DFT results

formula & space group & system & functional & remark & result & experiment \\
\hline
PbMn$_2$Cl$_6$ & P$\bar{3}$1m & - & DD-RSH-CAM & - & largest on-site spin moment 4.672 Bohr magnetons & - \\
Ba4Au2SbP & P2/m & on the lattice of Ba4Au2AsP & DFT-r2SCAN & - & Θ$_D$ (elastic) 153.5 K & - \\
Y2O2Te & I4/mmm & - & MACE-MPA-0 (machine-learned potential) & - & average volume per atom 19.3 Å3/atom & - \\
ordered Ge$_{0.75}$Si$_{0.25}$ & P2$_1$/m & biaxially strained by -1% in the (001) plane & CHGNet 0.3.0 (machine-learned potential) & without LO-TO splitting & highest Γ-point phonon frequency 458 cm⁻¹ & - \\
Co$_3$Al$_2$Se$_6$ & R3 & 120-degree spin ordering & WC & - & magnetization M 0.00 μ_B/atom & - \\
Hf$_3$VO$_8$ & Pm & - & DFT-PBEsol & - & largest on-site spin moment 0.947 Bohr magnetons & - \\
ScPtPd$_2$ & P4/mmm & - & DFT-r2SCAN & - & length of lattice vector a 3.984 Å; c 3.959 Å; density 11.97 g cm⁻³; mean distance to the closest neighbouring atom 2.808 Å & - \\
Y$_8$Te$_3$ & C2/m & biaxially strained by -1% in the (100) plane & DFT-r2SCAN & - & length of lattice vector a 31.47 Å; cell length b 4.055 Å; c 24.22 Å; density 5.567 g cm⁻³; mean distance to the closest neighbouring atom 3.143 Å; shortest center-to-vertex distance in the Y coordination polyhedron 3.089 Å & Y8Te3 (C2/m): a = 31.153, b = 4.07, c = 24.375 Å (296 K, Guinier X-ray powder diffraction, on the paper's own axes) \\
Sc$_3$Hf$_2$N$_4$ & R$\bar{3}$m & - & DFT-r2SCAN & - & length of lattice vector a 3.198 Å; c 39.38 Å; density 7.826 g cm⁻³; mean distance to the closest neighbouring atom 2.240 Å; shortest center-to-vertex distance in the Sc coordination polyhedron 2.223 Å; maximum distance from Sc to its first-shell neighbors 2.262 Å & - \\
LuCuAl4Ge2 & R-3m & - & DFT-r2SCAN & - & computed band-gap energy 0.00 eV & - \\
ScAgO$_2$ & P6$_3$/mmc & - & DFT-r2SCAN & - & average volume per atom 13.9 Å3/atom & - \\
MnCoP & P$\bar{6}$2m & - & DFT-r2SCAN & - & average DOS within approximately ±0.2 eV of the Fermi level 0.380 states/eV per atom; spin polarisation of the electronic states near the Fermi level -49.01 %; arithmetic mean of the Voigt and Reuss shear moduli 110.5 GPa; Young's modulus (Voigt–Reuss–Hill average) 272.6 GPa; C$_{11}$ 327.1 GPa; C$_{12}$ 104.2 GPa & - \\
Ba$_4$Sr$_3$MgGe$_4$ & Pm & +2.25% equibiaxial strain in (001), other strain components zero & DFT-r2SCAN & doubtful: two programs disagree under PBEsol & strain energy 6.528 meV/atom & - \\
Pt$_2$TiTeSe$_5$ & Cm & - & DFT-PBEsol & - & average distance from the Ti site to its 6 nearest neighbors 2.586 Å & - \\
ThSi2-type yttrium disilicide & I4$_1$/amd & biaxially strained by +2.4% in the (001) plane & PET-OMat-S (machine-learned potential) & - & strain energy 3.606 meV/atom; average in-plane stress (tensile positive) 0.595 GPa & - \\
AgCNS & C2/c & biaxially strained by -1% in the (100) plane & DFT-r2SCAN & - & maximum distance from Ag to its first-shell neighbors 2.126 Å; relative change in the (100) interplanar spacing 1.628 % & - \\
Sn$_2$HfPbO$_6$ & R3 & - & rev-vdW-DF2 & - & hole effective mass (harmonic mean over directions) 0.557 m_0 & - \\
ordered Hf$_{0.5}$Zr$_{0.25}$Ti$_{0.25}$Si & Pm & - & DFT-r2SCAN & - & average volume per atom 16.6 Å3/atom & - \\
CaHfPb$_2$O$_6$ & F$\bar{4}$3m & - & DFT (LDA) & - & electron band mass 0.37 m_0 & - \\
Mo$_6$MnFeAl$_4$C$_4$ & Cm & +1.6% axial strain in the [010] direction & DFT-PBEsol & - & average DOS within approximately ±0.4 eV of the Fermi level 0.547 states/eV per atom; spin polarisation of the electronic states near the Fermi level -18.81 %; largest on-site spin moment 1.567 Bohr magnetons; strain energy 2.630 meV/atom; longitudinal stress in uniaxial tension (+) or compression (−) 4.192 GPa & - \\
Ge$_2$CuS$_3$ & P$\bar{3}$m1 & - & LAK & - & average volume per atom 18.3 Å3/atom & - \\
Heusler Co2MnGa & Fm-3m & - & DFT-PBEsol & - & magnetization M 1.02 μ_B/atom & saturation moment per atom 1 μB (cubic Heusler) \\
Sc$_3$Mn$_2$IrSnGe$_2$ & Amm2 & +3% axial strain in the [010] direction & DFT-PBEsol & - & magnetization M 0.63 μ_B/atom & - \\
Na$_2$ZnBr$_4$ & Cmmm & biaxially strained by +1% in the (001) plane & DFT-HSE06 & - & length of lattice vector a 8.706 Å; cell length b 11.84 Å; c 3.951 Å; density 3.515 g cm⁻³; mean distance to the closest neighbouring atom 2.741 Å; shortest center-to-vertex distance in the Br coordination polyhedron 2.636 Å & - \\